Task: estimate the PBEsol result for orthorhombic YHfZr2 (Cmmm).
Answer: density ρ 7.928 g/cm3, mean nearest-neighbor separation 3.196 Å, a 6.443 Å, lattice parameter b 9.150 Å, cell parameter along the c axis 3.196 Å and mean Y-site bond distance (CN = 12) 3.218 Å

Task: estimate the PET-OMat-S (machine-learned potential) result for trigonal KNaAsH (P3m1).
Answer: C44 3.57 GPa, isotropic Poisson ratio (VRH) 0.294, polycrystalline longitudinal sound velocity 3.289 km s⁻¹, transverse acoustic velocity vT in polycrystalline form 1.776 km s⁻¹ and elastic Debye temperature θD 200.4 K

Q: What does PET-OMAD-S (machine-learned potential) give for rhombohedral Hf5Ga2C3 (R-3m) (at 8 GPa) (remark: without LO-TO splitting)?
A: The ω_max(Γ) is 658 1/cm.

Q: What does HSE06 give for grumiplucite (HgBi2S4) (C2/m)?
A: The calculated lowest direct bandgap is 2.063 eV.
Measurements on it find a band gap of 1.41 eV (powder, diffuse reflectance).

Q: What does r2SCAN give for cubic K2SnNbO6 (Fm-3m)?
A: The density ρ is 4.841 g/cm3, the mean nearest-neighbor separation is 2.166 Å and the a is 8.089 Å.

Q: What does r2SCAN give for orthorhombic CaScZn4 (Pmmm) (+2% biaxial strain in the (001) plane, other dimensions held)?
A: The lowest ω_opt(Γ) (< 0 if imaginary) is 85.96 1/cm.

Q: What does HSE06 give for tetragonal ZrAgAu (I4mm)?
A: The atomic volume is 19 Å3/atom.

Q: What does r2SCAN+D3(BJ) give for MgSiO3 (P21/m)?
A: The heat of formation is -3.0 eV atom⁻¹.
Experiment gives MgSiO3 (enstatite, Pbca) a formation enthalpy of -1548.9 kJ/mol (298 K).

Q: What does HSE06+BSE give for Ba2HgO2Br2 (C2/m) (-1.2% uniaxial strain along [001])?
A: The binding energy Eb of the lowest-energy direct exciton is 1.260 eV, the first bright exciton energy EX is 4.518 eV and the index of refraction at 589 nm (excitons included) is 2.093.

Q: What does DD-r2SCANH give for orthorhombic GeSnS2 (Amm2)?
A: The calculated VBM–CBM gap is 0.7 eV.

Q: What does HSE06 give for cubic MgO (F-43m)?
A: The calculated VBM–CBM gap is 5.2 eV.
In experiments on MgO (magnesia, Fm-3m), the band gap is 7.8 eV.

Task: estimate the PET-OMAD-S (machine-learned potential) result for tetragonal Si3GeSn2 (I-4m2).
Answer: Voigt–Reuss–Hill shear modulus 32.95 GPa, E_Hill 84.09 GPa, C11 112.4 GPa, C12 28.39 GPa, C13 46.95 GPa and C33 93.52 GPa

Task: estimate the PET-OMat-S (machine-learned potential) result for tetragonal GdIr2Ga2 (I4/mmm) (+2% uniaxial strain along [001], other dimensions held).
Answer: lowest ω_opt(Γ) (< 0 if imaginary) 58.00 1/cm

Task: estimate the r2SCAN result for orthorhombic SrCaPt2Cd (Imm2).
Answer: heat of formation -0.8 eV atom⁻¹

Task: estimate the LDA result for tetragonal AlNbO4 (I4_1md) (remark: doubtful: it includes the strain energy of another functional's geometry).
Answer: heat of formation -3.2 eV atom⁻¹

Task: estimate the LDA result for Ti2AlN MAX phase (+0.5% biaxial strain in the (0001) plane).
Answer: calculated VBM–CBM gap 0.0 eV
Measurements on unstrained Ti2AlN (MAX phase, P63/mmc) find a band gap of 0 eV (a metal, no gap).

Task: estimate the HSE06 result for orthorhombic TiCuZnGe (Pmmm).
Answer: electronic density of states near the Fermi level (within about 0.2 eV) 0.259 states/eV per atom, average band velocity magnitude at EF 7.450 10⁵ m/s, Voigt–Reuss–Hill shear modulus 72.39 GPa, E_Hill 182.1 GPa, isotropic Poisson ratio (VRH) 0.258 and polycrystalline longitudinal sound velocity 5.534 km s⁻¹

Task: estimate the PBEsol+D3(BJ) result for vacancy-ordered double perovskite Cs2TeBr6 (Fm-3m).
Answer: electron effective mass m* 0.29 m₀

Task: estimate the M06 result for rhombohedral KZn4P3 (R-3m).
Answer: calculated VBM–CBM gap 1.8 eV

Q: What does PBEsol give for tetragonal BaCuSn (P4/nmm)?
A: The electronic density of states near the Fermi level (within about 0.2 eV) is 0.625 states/eV per atom, the Voigt–Reuss–Hill shear modulus is 15.18 GPa, the E_Hill is 39.76 GPa, the C11 is 81.80 GPa, the C12 is 19.19 GPa and the C13 is 18.79 GPa.

Task: estimate the PBEsol result for rhombohedral Pb3Ge2SeTe4 (R3m) (remark: without LO-TO splitting).
Answer: ω_max(Γ) 153 1/cm

Q: What does PET-OMAD-S (machine-learned potential) give for triclinic BeAg2GeTe3Se (P1) (remark: without LO-TO splitting)?
A: The ω_max(Γ) is 464 1/cm.

Q: What does PBEsol+DMFT give for trigonal LaMnSbO6 (P312) (-2% biaxial strain in the (10-10) plane)?
A: The largest long-lived d-shell local moment in the paramagnetic state is 2.961 μB and the largest unscreened (instantaneous) d-shell local moment is 3.160 μB.

Q: What does PBEsol give for NaLa2TaO6 (P21/c) (+1% uniaxial strain along [100])?
A: The calculated VBM–CBM gap is 4.0 eV.